DFT results

## Ni3V2O8 in Cmce
HSE results
average volume per atom: 10.7 Å³ per atom
observed: volume 10.70 Å³/atom (diffraction)

## hexagonal ZrRh3Ge2 in P63/mmc
r²SCAN results
average volume per atom: 15.3 Å³ per atom

## monoclinic AlZr6N3 in P21/m
r²SCAN results
average volume per atom: 16.2 Å³ per atom

## orthorhombic Sc4GaS2 in Cmcm
r2SCAN+rVV10 results
average volume per atom: 19.4 Å³ per atom